Simulation summary

lithium zirconate (Li<sub>2</sub>ZrO<sub>3</sub>) (space group Cmmm); PET-MAD-S 1.6+D3(BJ) (machine-learned potential); mean atomic volume 10.6 Å3/atom
cesium tetrafluoroantimonate(III) (CsSbF<sub>4</sub>) (space group C2); GGA-PBEsol; mean atomic volume 21.7 Å3/atom [expt.: CsSbF4 (Pbam): volume = 20.03 Å³/atom (diffraction)]